Calculated properties

crystal; symmetry; method; remark; calculated band gap [eV]; measured
monoclinic HoRbCs2Cl6; P2_1/c; hybrid DFT (HSE06); 4f levels left out; 6.79; -
tetragonal AuZr2Sb3; P-4m2; hybrid DFT (HSE06); -; 0.00; -
monoclinic In5Zr6Hf; P2/m; DFT (r2SCAN); -; 0.00; -
monoclinic PaLiNa2S4; P2/m; hybrid DFT (HSE06); -; 2.79; -
SrSnI4; C2/m; hybrid DFT (HSE06); -; 2.85; -
monoclinic YHoK2Te4; P2/m; hybrid DFT (HSE06); 4f levels left out; 1.94; -
cubic PuLaK2O6; Fm-3m; hybrid DFT (HSE06); -; 3.34; -
hexagonal Al2Be3Si6O18; P6/mcc; hybrid DFT (HSE06); -; 7.23; band gap = 8.9 eV (single crystal, 300 K, estimate from VUV reflection and luminescence excitation spectra)
Mn6OF11; Amm2; hybrid DFT (HSE06); -; 0.00; -
rhombohedral RbBe2BO3F2; R32; hybrid DFT (HSE06); -; 7.94; optical gap = 8.18 eV (UV absorption edge)
triclinic C20H13IO2S; P-1; hybrid DFT (HSE06); -; 3.67; -
tetragonal GaAgPd2; P4/mmm; DFT (r2SCAN); -; 0.00; -
monoclinic CuY3Te2; C2/m; hybrid DFT (HSE06); -; 0.00; -
tetragonal Cr2SrBa2O6; I4/mmm; hybrid DFT (HSE06); -; 2.00; -
monoclinic ordered Sr0.5Ca0.5AgF3; P2_1/c; hybrid DFT (HSE06); -; 4.16; -
tetragonal BiSr2H; P4/nmm; r²SCAN+rVV10; -; 1.09; -
monoclinic PaNaK2Te4; P2/m; r²SCAN+rVV10; -; 0.96; -
rhombohedral Pt4Y3; R-3; DFT (r2SCAN); -; 0.00; -
orthorhombic Ru2Cs4OCl10; Pbca; hybrid DFT (HSE06); -; 1.66; -
orthorhombic Am2MnSbO7; Imma; hybrid DFT (HSE06); -; 0.69; -
cubic AgZr3N; Pm-3m; DFT (r2SCAN); -; 0.00; -
monoclinic C9H12N4O; P2_1; hybrid DFT (HSE06); -; 4.53; -
monoclinic RhInBi2O6; P2_1/c; hybrid DFT (HSE06); -; 2.23; -
monoclinic Mn3CaP2; C2/m; DFT (r2SCAN); -; 0.00; -